Calculated properties

According to optB86b-vdW, a (010)-oriented surface of orthorhombic cesium lead tribromide (Pnma, no. 62) (thickness t = 9.1 Å) (remark: doubtful: it includes the strain energy of another functional's geometry) has a surface formation energy of 0.30 J/m².
At the PET-OMAD-S (machine-learned potential) level, the (100) surface of Tl2PbSnTe4 (C2/m) (7.4 Å film) shows a surface formation energy of 0.36 J/m².
At the PBEsol level, Cd2ZnSeTe2 (Imm2) shows a cell length a of 4.370 angstrom, a lattice constant b of 4.402 angstrom and a length of lattice vector c of 18.72 angstrom.
At the CHGNet 0.3.0 (machine-learned potential) level, a (010)-oriented surface of m-zirconium dioxide (thickness t = 7.9 Å) shows a surface formation energy of 1.59 J/m². In the lab, ZrO2 (monoclinic, P21/c) shows a mean surface energy of 1.9 J/m² (surface enthalpy, derived from experimental data).
At the PET-OMat-S (machine-learned potential) level, the neutral point defect V_Zr in HfZrCN (R3m, no. 160) (supercell size: 28 atoms, reference: pure elements) shows an energy of formation of 4.99 eV.
According to PBEsol, the neutral point defect Cu_As in lautite (CuAsS) (24-atom simulation cell) has a density of states N(E) averaged over approximately EF ± 0.4 eV of 0.274 states/eV per atom.
According to PET-OMat-S (machine-learned potential), the neutral point defect V_H (site 3 of 4) in CaMgH4 (P2_1/m, no. 11) (supercell size: 24 atoms, reference: pure elements) has an energy of formation of 1.39 eV.
According to r2SCAN, the (100) surface of Cu3Al4 (C2/m) (4.3 Å film) has a density of states N(E) averaged over approximately EF ± 0.2 eV of 0.334 states/eV per atom.
At the PBEsol level, a (001)-oriented surface of Cr3Se4 (C2/m, no. 12) (thickness t = 16.8 Å) shows a magnetic moment of 1.37 Bohr magnetons per atom.
At the PBE level, TiTaC2 (R-3m) shows a density of states N(E) averaged over approximately EF ± 0.4 eV of 0.291 states/eV per atom.
According to PBE0@PBE, the (11-20) surface of Cd2SeTe (P3m1) (8.9 Å film) has a computed energy band gap of 2.87 eV.
At the rev-vdW-DF2 level, NbWSSe3 (P3m1, no. 156) shows a density of states N(E) averaged over approximately EF ± 0.4 eV of 0.394 states/eV per atom.
At the SCAN level, the point defect S_N (next to 1 Al and 4 Sc) in ScAl2N3 (P-3m1, no. 164) (1 out of 18) (remark: doubtful: it includes the strain energy of another functional's geometry) shows a substitution energy E_sub of 3.83 eV.
At the rVV10 level, hafnium mononitride (P6_3/mmc, no. 194) (remark: doubtful) shows an average band velocity magnitude at EF of 4.916 10⁵ m/s.
At the PBEsol level, the (010) surface of AuCuIn2O4 (C2/m) (8.3 Å film) shows an E_vac − E_CBM of 4.44 eV.
According to PBE+D3(BJ), the neutral point defect V_S in ordered InSe0.5S0.5 (P-3m1, no. 164) (referenced to the elemental phases, 32 atoms per supercell, biaxial ε∥ = -1.5% in (0001)) has an energy of formation of 2.48 eV.
According to PBE, the neutral point defect V_In in Pd3AuInSn (P3m1, no. 156) (36-atom simulation cell) has a mean outward relaxation of the nearest neighbours around the defect of -0.048 angstrom and a maximum displacement of a host atom from its unrelaxed position of 0.465 angstrom.
At the vdW-DF-cx level, CuAg3Br4 (P-43m, no. 215) shows a CBM effective mass of 0.19 mₑ.
According to MACE-MPA-0+D3(BJ) (machine-learned potential), ZrSn2GeO8 (I-4, no. 82) has an average volume per atom of 11.1 Å^3/atom.
At the PBEsol level, the (110) surface of WP2 (C2/m) (8.7 Å film) shows an average nearest-neighbor distance ⟨dNN⟩ of 2.365 angstrom, a slab thickness d between the centres of the outermost atoms of 7.795 angstrom and a shortest interatomic distance d_min of 2.180 angstrom.
According to PBEsol, the neutral point defect V_Hf in HfZrTi2N2 (Cmmm, no. 65) (24-atom simulation cell) has a density of states N(E) averaged over approximately EF ± 0.4 eV of 0.608 states/eV per atom.
According to PBEsol, the neutral point defect V_N (site 4 of 6) in InGa3Al2N6 (P3m1, no. 156) (36-atom simulation cell) (remark: doubtful) has a cell spin magnetic moment of 1 Bohr magnetons.
According to r2SCAN, a (010)-oriented surface of YIrC2 (Amm2, no. 38) (thickness t = 11.6 Å) has a work function of 4.15 eV.
At the r2SCAN+D3(BJ) level, an atomically thin sheet of ordered Sb2Se1.5S1.5 (Pmn2_1, no. 31) (1 ML) shows a computed energy band gap of 1.23 eV. As measured, Sb2Se1.5S1.5 (alloy, Pnma) has a band gap of 1.33 eV (nanostructure, optical absorption).